PBE run on spinel CuFeCr4S8 (remark: not the ground state) finished: density of states within about 0.4 eV of the Fermi energy = 0.530 states/eV per atom, near-E_F spin polarization = 9.45 %, maximum site-projected spin moment = 2.971 Bohr magnetons; vs expt.: ordered moment 3.06 μB (powder, for Fe, neutron diffraction)
r2SCAN run on NbTiO4 (Pmn21) (remark: doubtful) finished: density of states within about 0.4 eV of the Fermi energy = 0.387 states/eV per atom